Compound  Symmetry  System  Theory  Remark  Result  measured
Cs3ClBr2  P-3m1  -  r²SCAN  -  shear modulus (Hill average) 5.61 GPa; Young's modulus (Hill average) 14.67 GPa; elastic constant C11 20.06 GPa; elastic constant C12 7.38 GPa; elastic constant C13 10.85 GPa  -
Ni2CoCuSn4  P-3m1  -  PBEsol  -  volume 17.0 Å³ per atom  -
C14H14Cl2ZnN2O  P-1  fixed C14H14Cl2HgN2O cell  r²SCAN+D3(BJ)  doubtful  hole mass (harmonic mean over directions) 2.267 m_e  -
RbAgPtF6  P312  -  PBEsol  -  volume 19.0 Å³ per atom  -
ZnV4C2As  P-6m2  under uniaxial strain of +1.5% in the [11-20] direction  r²SCAN  -  lattice constant a 3.020 Å; lattice constant c 11.98 Å; density 6.406 g/cm³; mean distance to the nearest neighbour 2.171 Å; shortest distance from Zn to its first shell of neighbours 2.736 Å; longest distance from Zn to its first shell of neighbours 3.057 Å  -
Ag5Pd4  Immm  -  rVV10  -  density of states within about 0.2 eV of the Fermi level 0.442 states/eV per atom  -
Cu2SrGeO4  P3_221  -  r²SCAN  -  onset of strong absorption (10 per μm) 2.587 eV; reflectance at 589 nm 17.53 %; refractive index at 589 nm 2.422; extinction coefficient at 589 nm 0.194; refractive index at 193 nm 2.014; extinction coefficient at 193 nm 0.727  -
PtZnPb2O6  R3  -  PET-OMat-S (machine-learned potential)  -  lowest optical phonon at the zone centre (negative if imaginary) 75.27 cm⁻¹  -
KRb2NF6  Fm-3m  -  r²SCAN+rVV10  -  volume 15.5 Å³ per atom  -
SnC2N2Te2  P-1  -  r²SCAN+rVV10  -  density 4.206 g/cm³; mean distance to the nearest neighbour 1.562 Å; lattice constant a 5.166 Å; lattice constant b 6.044 Å; lattice constant c 11.02 Å; mean distance from the Te site to its first shell of neighbours 2.011 Å  -
gamma-AlTi  P4/mmm  under uniaxial strain of +0.5% in the [001] direction  LDA (VWN)  -  density of states within about 0.2 eV of the Fermi level 0.940 states/eV per atom; mean Fermi velocity 3.594 10⁵ m/s  -
AuPd2Te6  P-31m  +1.2% biaxial strain parallel to (0001)  PBEsol  -  volume 24.6 Å³ per atom  -
PdSi2  C2/m  -  PET-OMat-S (machine-learned potential)  -  volume 15.9 Å³ per atom  -
C2H6Br2SSe  P2_1/c  -  HSE06+D3(BJ)  -  volume 14.7 Å³ per atom  volume = 14.88 Å³/atom (100 K, diffraction)
GaPt6Pd2  Imm2  -  PBEsol  -  calculated band gap 0.00 eV  -
CuRuSc2  Fm-3m  -  rSCAN  doubtful: it includes the strain energy of another functional's geometry  energy of formation -0.49 eV per atom  -